DFT results

compound & space group & method & rigidity modulus [GPa] & Young modulus [GPa] & ν & density [g/cc] & bulk modulus B [GPa] & AU & measured \\
\hline
In2S3 & R-3 & DFT (r2SCAN) & 26.4 & 69.1 & 0.31 & 4.68 & 60.1 & 0.63 & In2S3 (I41/amd): bulk modulus 63 GPa (powder, high-pressure X-ray diffraction); In2S3 (β, I41/amd): density 4.613 g/cm³ (single crystal) \\
CdNaO4P & Pnma, #62 & DFT (r2SCAN) & 37.5 & 98.5 & 0.31 & 4.29 & 87.3 & 0.17 & - \\
AsO24P6Ta3 & R3, #146 & DFT (r2SCAN) & 35.7 & 87.9 & 0.23 & 4.08 & 54.3 & 0.79 & - \\
P2SeY3 & P-3m1, #164 & DFT (r2SCAN) & 60.0 & 146 & 0.22 & 4.84 & 86.8 & 0.45 & - \\
GaMgYZn & F-43m, #216 & DFT (r2SCAN) & 37.6 & 94.6 & 0.26 & 5.17 & 64.7 & 0.08 & - \\
Mo3S4Se4W & P3m1, #156 & r2SCAN+rVV10 & 38.4 & 93.3 & 0.22 & 6.56 & 40.0 & 4.8 & - \\
O2P2S6Sr3 & P-3m1, #164 & DFT (r2SCAN) & 13.3 & 35.8 & 0.35 & 3.10 & 37.7 & 2.1 & - \\
Co2MgTi & Fm-3m, #225 & DFT (r2SCAN) & 75.2 & 185 & 0.23 & 5.98 & 115 & 0.00 & - \\
CdS & P63mc, #186 & r2SCAN+rVV10 & 16.1 & 44.4 & 0.38 & 4.79 & 63.0 & 0.21 & CdS (greenockite, hexagonal, P63mc): density 4.82 g/cm³; CdS (hexagonal, P63mc): shear modulus 15 GPa (polycrystal, 293 K), Young's modulus 42 GPa (293 K, polycrystal average from single-crystal data), Poisson's ratio 0.38 (293 K, polycrystal average from single-crystal data); CdS (wurtzite, P63mc): bulk modulus 62.7 GPa \\
In12La4Pt & Im-3m, #229 & DFT (r2SCAN) & 40.9 & 101 & 0.23 & 8.01 & 63.4 & 0.01 & - \\
Br9Cr2Cs3 & P63/mmc, #194 & r2SCAN+U+rVV10 & 8.9 & 22.4 & 0.26 & 4.49 & 15.4 & 0.26 & - \\
CuNiPt & Imm2, #44 & DFT (r2SCAN) & 70.0 & 188 & 0.34 & 13.8 & 194 & 0.81 & - \\
In3Zr & I4/mmm, #139 & DFT (r2SCAN) & 54.2 & 134 & 0.24 & 8.08 & 85.2 & 0.52 & - \\
Al2Au4MgSc & R-3m, #166 & DFT (r2SCAN) & 27.6 & 77.0 & 0.39 & 11 & 118 & 1.2 & - \\
Ca3In9Mg2 & Immm, #71 & DFT (r2SCAN) & 18.0 & 47.5 & 0.32 & 5.47 & 43.7 & 0.32 & - \\
Ba2Mg & P4/mmm & DFT (r2SCAN) & 7.8 & 19.2 & 0.23 & 3.27 & 11.6 & 0.76 & - \\
Co3Ni & C2/m & DFT (r2SCAN) & 77.0 & 207 & 0.34 & 9.15 & 218 & 3.9 & - \\
CaV2O5 & Pmmn & r2SCAN+U & 48.9 & 122 & 0.25 & 3.69 & 70.4 & 1.1 & - \\
B8Cr3V3 & Pmm2, #25 & DFT (r2SCAN) & 241 & 560 & 0.16 & 5.73 & 272 & 0.12 & - \\
LiGaSe2 & Pna21 & DFT (r2SCAN) & 19.4 & 49.9 & 0.29 & 4.15 & 38.6 & 0.24 & density 4.24 g/cm³ (single crystal, calculated from X-ray cell) \\
Ag3BaGe & I4mm, #107 & DFT (r2SCAN) & 17.2 & 47.0 & 0.37 & 7.41 & 58.0 & 1.9 & - \\
Mg2Sr2Zn & C2/c, #15 & DFT (r2SCAN) & 11.7 & 30.5 & 0.30 & 3.04 & 25.2 & 0.91 & - \\
Y4Rh3Zn & Pmmm & DFT (r2SCAN) & 41.1 & 109 & 0.32 & 7.39 & 101 & 0.03 & - \\
AsC2GaZr4 & P-6m2, #187 & DFT (r2SCAN) & 93.2 & 231 & 0.24 & 6.61 & 148 & 0.08 & - \\